First-principles data

We ran r²SCAN on GeV$_{2}$O$_{6}$ (Pnnm, #58) and found that its calculated band gap is 0.6 eV.
When Zr4MoSi3 (I4/mcm) is calculated with r²SCAN, the bulk modulus is 154 GPa.
We ran r²SCAN on Ca$_{3}$MgRh$_{6}$B$_{2}$ (R$\bar{3}$m, #166) and found that its magnetic moment is 0.0 μB per atom.
When TlLaBr$_{6}$ (R3, #146) is calculated with PET-MAD, harmonic (on a structure that the potential relaxed and DFT didn't), the lowest optical phonon at Γ (negative if imaginary) by a learned potential is 32 cm⁻¹, the highest phonon at Γ without the LO shift by a learned potential is 169 cm⁻¹, the lowest phonon among the waves that double the cell (negative if imaginary) by a learned potential is 15 cm⁻¹, the most imaginary phonon (negative, or 0 if there is none) by a learned potential is 0 cm⁻¹, the top of the phonon spectrum by a learned potential is 184 cm⁻¹ and the mean phonon frequency by a learned potential is 91 cm⁻¹.
We ran r²SCAN on CuAs$_{2}$P$_{2}$Br (P$\bar{1}$, #2) and found that its magnetic moment is 0.0 μB per atom.
When Cu$_{3}$Mo$_{2}$O$_{8}$(OH)$_{2}$ (P$\bar{1}$, #2) is calculated with r²SCAN, the density is 4.36 g/cm³, the energy above competing phases is -4 meV/atom and the cohesive energy is 4.74 eV/atom. Experimentally, Cu3Mo2O8(OH)2 (lindgrenite, P21/c) has a density of 4.26 g/cm³ (single crystal, measured specific gravity).
When YAuO2 (P63/mmc) is calculated with PBE, the magnetic moment is 0.0 μB per atom.
When NaNiF3 (Pnma) is calculated with r²SCAN+U, the calculated least direct gap is 5.12 eV.
When Fe$_{2}$SeS$_{3}$ (P2$_{1}$, #4) is calculated with HSE06, the calculated least direct gap is 1.87 eV.
We ran r²SCAN on Gd$_{3}$BiO$_{3}$ (C2/m, #12) and found that its largest atomic moment is 6.86 μB and its magnetisation is 0.00 T.
When RhIrO$_{4}$ (P2$_{1}$/c, #14) is calculated with r²SCAN, the largest atomic moment is 0.05 μB, the magnetisation is 0.03 T and the size of the spin polarisation at Fermi level is 1 %.
When ZrPtC (F-43m) is calculated with r²SCAN, the volume is 14 Å³ per atom.
We ran r²SCAN on Ba3Sc2O5Cl2 (I4/mmm) and found that its volume is 18 Å³ per atom.
When Al$_{4}$SiP$_{2}$S (I$\bar{4}$2m, #121) is calculated with HSE06+D3, the calculated band gap is 1.7 eV.
When Zr$_{3}$ON$_{3}$Br (Cmcm, #63) is calculated with r²SCAN+rVV10, the formation energy is -2.2 eV per atom.
We ran r²SCAN+U on Mn$_{3}$SbO$_{6}$ (R3, #146) and found that its calculated band gap is 0.0 eV.
We ran r²SCAN on BaPd$_{2}$As$_{2}$ (P4/nmm, #129) and found that its shear modulus is 35 GPa and its Young's modulus is 92 GPa.
We ran DD-r²SCANH with spin-orbit coupling on Cs$_{2}$LiAlF$_{6}$ (Fm$\bar{3}$m, #225) and found that its calculated band gap is 12.5 eV.
When (S$_{4}$)(AsF$_{6}$)$_{2}$ (C2/m, #12) is calculated with r²SCAN, the formation energy is -1.8 eV per atom.
When LiVO$_{2}$ (I4$_{1}$/amd, #141) is calculated with r²SCAN+U, the density is 4.25 g/cm³ and the energy above competing phases is 20 meV/atom. In experiments on LiVO2 (R-3m), the density is 4.4 g/cm³.
When K$_{2}$CoO$_{3}$ (Cmcm, #63) is calculated with r²SCAN+U, the volume is 18 Å³ per atom.
When TlCu$_{2}$VS$_{4}$ (P2, #3) is calculated with HSE06, the calculated least direct gap is 2.27 eV.
When sulvanite copper niobium sulfide (P$\bar{4}$3m, #215) is calculated with HSEsol, the volume is 21 Å³ per atom. Experimentally, Cu3NbS4 (P-43m) has a volume of 20.80 Å³/atom (294 K, diffraction).
When Rb2LuCl5 (C2) is calculated with PBE, the formation energy is -2.2 eV per atom.